DFT results

Within r2SCAN meta-GGA, CoPtAl$_2$ in No. 4 is found to have a density of states within about 0.2 eV of the Fermi level of 0.221 states/eV per atom, a spin polarisation near the Fermi level of -13.10 % and a largest spin moment on one atom of 1.178 μB.
Rb2NaFeBr6 in Fm-3m (on the lattice of Cs2NaFeBr6) was studied in PET-OMat-S (machine-learned potential), where its longitudinal speed of sound in a polycrystal equals 2.689 km/s, its transverse speed of sound in a polycrystal equals 1.432 km/s and its elastic Debye temperature equals 146.5 K.
Within r2SCAN meta-GGA, Ru$_3$Sn$_4$ in No. 166 (remark: without LO-TO splitting) is found to have a highest zone-center phonon frequency of 192 cm-1.
Within HISS, ordered PdCoSi$_{0.75}$Ge$_{0.25}$ in No. 107 (on the lattice of Pd4Pt4Si3Ge) is found to have a calculated band gap of 0.00 eV.
Within HSE06 hybrid DFT, corundum-type indium oxide in No. 167 (-3% uniaxial strain along [1-100]) is found to have a mean transverse strain of 1.092 %.
Within PET-OMAD-S (machine-learned potential), Hf$_3$Ga$_2$ in No. 127 is found to have a volume of 18.8 Å³/atom.
Within DFT-LDA, In$_6$AsSb$_5$ in No. 47 (remark: doubtful: it includes the strain energy of another functional's geometry) is found to have a formation energy of 0.12 eV/atom.
Within r2SCAN meta-GGA, Sr2Ca3Ni2 in C2/m is found to have a density of states within about 0.2 eV of the Fermi level of 0.534 states/eV per atom, a shear modulus (Hill average) of 11.37 GPa, a Young's modulus (Hill average) of 29.30 GPa, a Poisson's ratio (Hill average) of 0.288, a longitudinal speed of sound in a polycrystal of 3.517 km/s and a transverse speed of sound in a polycrystal of 1.918 km/s.
Within r2SCAN meta-GGA, C40 tantalum disilicide in No. 181 (-1% uniaxial strain along [11-20]) is found to have a lattice constant c of 6.565 Å, a density of 9.158 g/cm³, a mean distance to the nearest neighbour of 2.566 Å, a shortest distance from Ta to its first shell of neighbours of 2.601 Å, a longest distance from Ta to its first shell of neighbours of 2.836 Å and a mean transverse strain of 0.159 %. Experimentally, unstrained TaSi2 (CrSi2 type, hexagonal, P6222) has a = 4.782, c = 6.569 Å. Experimentally, unstrained TaSi2 (P6222) has a density of 9.08 g/cm³.
Ti$_2$NbRu$_3$ in No. 38 was studied in PET-OMat-S (machine-learned potential), where its formation energy equals -0.20 eV/atom.
SrCuAs in No. 129 was studied in MS-B86bl, where its formation energy equals -0.68 eV/atom.
Within MACE-MPA-0 (machine-learned potential), BaAg$_2$ in No. 74 (on the lattice of BaZn2) is found to have a shear modulus (Hill average) of 17.72 GPa, a Young's modulus (Hill average) of 47.06 GPa, a Poisson's ratio (Hill average) of 0.328, a longitudinal speed of sound in a polycrystal of 3.079 km/s, a transverse speed of sound in a polycrystal of 1.556 km/s and an elastic Debye temperature of 173.8 K.
TiNbPb$_2$As$_2$ in No. 99 was studied in GGA-PBEsol, where its density of states within about 0.2 eV of the Fermi level equals 0.442 states/eV per atom.
Within MS1, Zr$_8$Co$_2$N in No. 12 (+2.4% uniaxial strain along [010]) (remark: doubtful: the average over energy may be far from the value at the Fermi level itself, and can even change the other way) is found to have a density of states within about 0.4 eV of the Fermi level of 0.930 states/eV per atom.
Within GGA-PBEsol, corundum-type Mg$_4$Ta$_2$O$_9$ (+2% biaxial strain in the (11-20) plane) is found to have a hole mass (harmonic mean over directions) of 1.192 m_e, an energy relative to the unstrained cell of 7.094 meV/atom and a mean in-plane stress, positive in tension of 5.425 GPa.
Sr$_3$LaRuZnO$_8$ in No. 38 (+1.6% biaxial strain in the (100) plane) was studied in r2SCAN meta-GGA, where its longest distance from O to its first shell of neighbours equals 2.408 Å and its strain normal to the (100) plane equals -1.363 %.
PuTe in Pm-3m was studied in GGA-PBEsol, where its net magnetic moment equals 2.97 μB/atom.
Within GGA-PBEsol, tetragonal SrHfO3 in I4/mcm (at 3 GPa) is found to have a volume of 13.2 Å³/atom.
Mn4NiAl5 in P4/mmm (+2% biaxial strain in the (100) plane) was studied in v2-sregTM, where its density of states within about 0.2 eV of the Fermi level equals 0.508 states/eV per atom, its spin polarisation near the Fermi level equals -29.17 % and its largest spin moment on one atom equals 2.574 μB.
Within GW (G0W0 from r2SCAN), Ag2SnCl6 in R-3 is found to have a calculated band gap of 4.03 eV.
Within r2SCAN meta-GGA, ScRhSnAl$_4$ in No. 123 (-0.5% biaxial strain in the (100) plane) is found to have a density of states within about 0.2 eV of the Fermi level of 0.294 states/eV per atom, an energy relative to the unstrained cell of 0.650 meV/atom and a mean in-plane stress, positive in tension of -1.212 GPa.
Within CHGNet 0.3.0 (machine-learned potential), TaNiPt in No. 12 (at 1.5 GPa) is found to have a volume of 14.7 Å³/atom.
Within r2SCAN meta-GGA, LaScOSe$_2$ in No. 129 is found to have a median energy of the optical transitions of 4.975 eV.
Within DFT-LDA, K2ScH5 in P4/mmm is found to have an elastic constant C33 of 71.26 GPa, an elastic constant C44 of 8.37 GPa, a Poisson's ratio (Hill average) of 0.250, a longitudinal speed of sound in a polycrystal of 4.595 km/s, a transverse speed of sound in a polycrystal of 2.652 km/s and an elastic Debye temperature of 335.8 K.
chalcopyrite MgSiAs2 in I-42d (-3% biaxial strain in the (100) plane) was studied in DFT-LDA, where its volume equals 22.5 Å³/atom.
Within HSE06 hybrid DFT, Ca6In2O in Fm-3m (+1% biaxial strain in the (110) plane) is found to have a volume of 28.3 Å³/atom.
ZnCd$_5$S$_2$Te$_4$ in No. 156 was studied in TASK, where its mean electron effective mass equals 0.19 m_e.
Within HSE06 hybrid DFT, ordered Hg$_{0.5}$Cd$_{0.5}$Se$_{0.5}$Te$_{0.5}$ in No. 31 (on the lattice of HgZnSeTe) is found to have a calculated smallest direct gap of 0.721 eV.
Ga$_2$AlN$_2$P in No. 156 (at 10 GPa) was studied in GGA-PBEsol, where its volume equals 12.8 Å³/atom.
ZrCo2In in Fm-3m was studied in GGA-PBEsol, where its elastic Debye temperature equals 398.3 K.
C$_{13}$H$_{11}$Br$_2$N$_2$Sb in No. 8 (-1% biaxial strain in the (001) plane) was studied in GGA-PBEsol, where its volume equals 13.1 Å³/atom. When unstrained C13H11Br2N2Sb (Cm) is measured, the volume is 12.23 Å³/atom (120 K, diffraction).
erbium oxyfluoride in No. 166 (+2% biaxial strain in the (0001) plane) was studied in GGA-PBEsol, where its net magnetic moment equals 1.00 μB/atom.